Calculated properties

rhombohedral MnCoNi$_6$ (R$\bar{3}$m) was studied in DFT (r2SCAN), where its net spin moment equals 1.17 μB/atom. Within DFT (PBE), orthorhombic FeCoPdAu (Pmmm) ([001]–[100] shear strain: +4.5%) is found to have a net spin moment of 1.29 μB/atom. triclinic sodium manganese(III) oxide (P$\bar{1}$) (uniaxial strain ∥ [001]: +1%) was studied in DFT (r2SCAN), where its net spin moment equals 0.00 μB/atom. FeNi (R-3m) was studied in DFT (PBEsol), where its net spin moment equals 1.57 μB/atom. Experimentally, Fe0.5Ni0.5 (alloy, Fm-3m) has a saturation moment per atom of 1.65 μB (magnetisation). Within rev-vdW-DF2, Fe3SSe2 (P4/nmm) (+1.6% biaxial strain in the (001) plane, other dimensions held) is found to have a net spin moment of 0.01 μB/atom. Within DFT (PBEsol), vanadium(IV) oxide(R) (under 6 GPa pressure) is found to have a net spin moment of 0.33 μB/atom. hexagonal Eu$_5$PbGe$_5$ (P$\bar{6}$m2) was studied in PBE+U, where its net spin moment equals 3.23 μB/atom. Within DFT (PBE), orthorhombic sodium ferrate(VI) (Cmcm) is found to have a net spin moment of 0.29 μB/atom. Within DFT (LDA), tetragonal CoCuIn$_2$ (P4/mmm) (remark: not the ground state) is found to have a net spin moment of 0.13 μB/atom. body-centered cubic nickel was studied in DFT (LDA), where its net spin moment equals 0.46 μB/atom. When Ni (bcc, Im-3m) is measured, the saturation moment per atom is 0.52 μB (film, grown on GaAs(100), thickness up to 3.5 nm). Within DFT (r2SCAN), tetragonal Pb$_2$TiNbO$_6$ (P4/mmm) (remark: doubtful) is found to have a net spin moment of 0.08 μB/atom. Within hybrid DFT (HSE06), Ca2TiRuO6 (P4/mmm) (on the lattice of Sr2TiRuO6) is found to have a net spin moment of 0.20 μB/atom. Within DFT (LDA), CoFe (C2/m) is found to have a net spin moment of 2.24 μB/atom. In experiments on CoFe (Pm-3m), the saturation moment per atom is 2.5 μB (0 K). tetragonal BaCaVO$_4$ (I4mm) was studied in DFT (PBE), where its net spin moment equals 0.12 μB/atom. Within PBE+U, Mg2CoB2O6 (Pnnm) is found to have a net spin moment of 0.27 μB/atom. Within DFT (r2SCAN), rhombohedral YFe$_3$ (R$\bar{3}$m) is found to have a net spin moment of 1.64 μB/atom. Experiment gives YFe3 (R-3m) a saturation moment per atom of 1.31 μB. orthorhombic MnPdPtNi (Pmmm) (under 8 GPa pressure) was studied in DFT (LDA), where its net spin moment equals 1.14 μB/atom. monoclinic RuCo (C2/m) (uniaxial strain ∥ [010]: +2.25%) was studied in DFT (PBEsol), where its net spin moment equals 0.51 μB/atom. Co3Cu3Sn2 (Pmm2) (-1.2% uniaxial strain along [100]) was studied in DFT (PBE), where its net spin moment equals 0.31 μB/atom. orthorhombic W$_2$VN$_3$ (Immm) was studied in DFT (PBEsol) (remark: not the ground state), where its net spin moment equals 0.26 μB/atom. Within PBE+U, tetragonal Ba$_2$SrMn$_2$O$_7$ (I4/mmm) is found to have a net spin moment of 0.57 μB/atom. Within DFT (PBEsol), antiperovskite Fe$_3$AlC (uniaxial strain ∥ [001]: -0.75%) is found to have a net spin moment of 0.57 μB/atom. Within DFT (r2SCAN), EuHfO2Cl2 (P4mm) is found to have a net spin moment of 1.15 μB/atom. monoclinic MnGeS$_2$ (C2/m) (at the lattice parameters of MnSnS$_2$) was studied in DFT (PBE), where its net spin moment equals 0.00 μB/atom.